## C2H4O2SSe (Pc), at 3 GPa
PET-OMat-S+D3(BJ) (machine-learned potential) results
remark: without LO-TO splitting
highest phonon wavenumber at q = 0 (without LO–TO splitting): 3158 cm⁻¹

## Ta₂SC (P6₃/mmc)
PET-MAD-S 1.6 (machine-learned potential) results
remark: without LO-TO splitting
highest phonon wavenumber at q = 0 (without LO–TO splitting): 666 cm⁻¹

## Ti₂VMoC₄ (C2/m)
PET-OMat-S (machine-learned potential) results
remark: without LO-TO splitting
highest phonon wavenumber at q = 0 (without LO–TO splitting): 721 cm⁻¹

## 2H-CuGaO2 (P63/mmc), +2% uniaxial strain along [0001], other dimensions held
PBEsol results
remark: without LO-TO splitting
highest phonon wavenumber at q = 0 (without LO–TO splitting): 703 cm⁻¹
experiment: unstrained CuGaO2 (rhombohedral delafossite, R-3m): highest zone-centre phonon = 729 cm⁻¹ (Raman spectroscopy)

## GaAl₂P₃ (P3m1), uniaxially strained by +0.8% along [0001]
MACE-MPA-0 (machine-learned potential) results
remark: without LO-TO splitting
highest phonon wavenumber at q = 0 (without LO–TO splitting): 432 cm⁻¹

## VMnIrNi (Pmmm)
LDA results
remark: without LO-TO splitting
highest phonon wavenumber at q = 0 (without LO–TO splitting): 273 cm⁻¹

## K₂NaTa₃O₉ (P3̄m1)
MACE-MPA-0 (machine-learned potential) results
remark: without LO-TO splitting
highest phonon wavenumber at q = 0 (without LO–TO splitting): 892 cm⁻¹

## Pd₂CdAuZn (Cmcm)
PBEsol results
remark: without LO-TO splitting
highest phonon wavenumber at q = 0 (without LO–TO splitting): 225 cm⁻¹

## CS₁₄ (R3̄m), under 3 GPa
r2SCAN+D3(BJ) results
remark: without LO-TO splitting
highest phonon wavenumber at q = 0 (without LO–TO splitting): 1552 cm⁻¹

## BaAu₄Sn (F4̄3m)
PET-OMat-S (machine-learned potential) results
remark: without LO-TO splitting
highest phonon wavenumber at q = 0 (without LO–TO splitting): 146 cm⁻¹

## Hf₃Pt₅ (Pbam)
PBEsol results
remark: without LO-TO splitting
highest phonon wavenumber at q = 0 (without LO–TO splitting): 179 cm⁻¹

## half-Heusler MgCuSb, +3% biaxial (001) strain at constant perpendicular cell length
LDA results
remark: without LO-TO splitting
highest phonon wavenumber at q = 0 (without LO–TO splitting): 206 cm⁻¹

## MnRu₃Ge₄ (R3)
PET-OMat-S (machine-learned potential) results
remark: without LO-TO splitting
highest phonon wavenumber at q = 0 (without LO–TO splitting): 287 cm⁻¹

## FeRhO₄ (Imm2)
MACE-MPA-0 (machine-learned potential) results
remark: without LO-TO splitting
highest phonon wavenumber at q = 0 (without LO–TO splitting): 596 cm⁻¹

## In₃B₅P₆As₂ (R3m)
PET-OMAD-S (machine-learned potential) results
remark: without LO-TO splitting
highest phonon wavenumber at q = 0 (without LO–TO splitting): 775 cm⁻¹

## HgIn₄P₄S (R3m)
PET-OMat-S (machine-learned potential) results
remark: without LO-TO splitting
highest phonon wavenumber at q = 0 (without LO–TO splitting): 318 cm⁻¹

## NbCu₃ (Pm3̄m)
r2SCAN results
remark: doubtful; without LO-TO splitting
highest phonon wavenumber at q = 0 (without LO–TO splitting): 218 cm⁻¹

## NaUO₄ (R3̄m), +3.6% equibiaxial strain in (0001)
PBEsol results
remark: without LO-TO splitting
highest phonon wavenumber at q = 0 (without LO–TO splitting): 760 cm⁻¹

## K2AlH5 (P4/mmm)
PBEsol results
remark: without LO-TO splitting
highest phonon wavenumber at q = 0 (without LO–TO splitting): 1507 cm⁻¹

## TiRuNi₃Si₃ (Amm2)
MACE-MPA-0 (machine-learned potential) results
remark: without LO-TO splitting
highest phonon wavenumber at q = 0 (without LO–TO splitting): 392 cm⁻¹

## ZnHgSSe (P3m1)
PBEsol results
remark: without LO-TO splitting
highest phonon wavenumber at q = 0 (without LO–TO splitting): 293 cm⁻¹

## TiAu₈ (I4/mmm)
MACE-MPA-0 (machine-learned potential) results
remark: without LO-TO splitting
highest phonon wavenumber at q = 0 (without LO–TO splitting): 171 cm⁻¹

## MgHf₂Pt₄Zn (R3̄m)
HSE06 results
remark: without LO-TO splitting
highest phonon wavenumber at q = 0 (without LO–TO splitting): 280 cm⁻¹

## NbBAsO (P4/nmm)
MACE-MPA-0 (machine-learned potential) results
remark: without LO-TO splitting
highest phonon wavenumber at q = 0 (without LO–TO splitting): 568 cm⁻¹

## BaCa₃Pd₆Cu₂ (R3m)
MACE-MPA-0 (machine-learned potential) results
remark: without LO-TO splitting
highest phonon wavenumber at q = 0 (without LO–TO splitting): 211 cm⁻¹

## SrGeN2O8 (C2/m)
PBEsol results
remark: without LO-TO splitting
highest phonon wavenumber at q = 0 (without LO–TO splitting): 1118 cm⁻¹

## CoAu4Cu5 (P3m1)
EAM (force field) results
remark: without LO-TO splitting
highest phonon wavenumber at q = 0 (without LO–TO splitting): 256 cm⁻¹

## La₂NiP (Pnma)
PBEsol results
remark: without LO-TO splitting
highest phonon wavenumber at q = 0 (without LO–TO splitting): 283 cm⁻¹

## V₃Si₂C₂N₃ (R3m)
SevenNet-l3i5 (machine-learned potential) results
remark: without LO-TO splitting
highest phonon wavenumber at q = 0 (without LO–TO splitting): 788 cm⁻¹

## germanium carbide (GeC) (P6₃/mmc), uniaxially strained by -3.6% along [0001]
r2SCAN+rVV10 results
remark: without LO-TO splitting
highest phonon wavenumber at q = 0 (without LO–TO splitting): 869 cm⁻¹

## Hg₃SeTe₂ (I4̄m2), under 4 GPa
PET-OMat-S (machine-learned potential) results
remark: without LO-TO splitting
highest phonon wavenumber at q = 0 (without LO–TO splitting): 158 cm⁻¹

## Pt4NiCd (P4/mmm)
LDA results
remark: without LO-TO splitting
highest phonon wavenumber at q = 0 (without LO–TO splitting): 254 cm⁻¹